{"formula": "RbAuCl4", "sg": "C2/c", "case": "neutral Cl vacancy (2-fold site), 36-atom cell", "observed": "undoped RbAuCl4 (layered ABX4 type, monoclinic, C2/c): optical gap 2.37 eV (powder absorption spectroscopy)", "xc": "HSE06", "theoretical widest gap near the Fermi level [eV]": 1.938, "theoretical gap between filled and empty levels [eV]": 1.938, "net spin moment of the cell [μB]": 1, "largest spin moment on one atom [μB]": 0.377}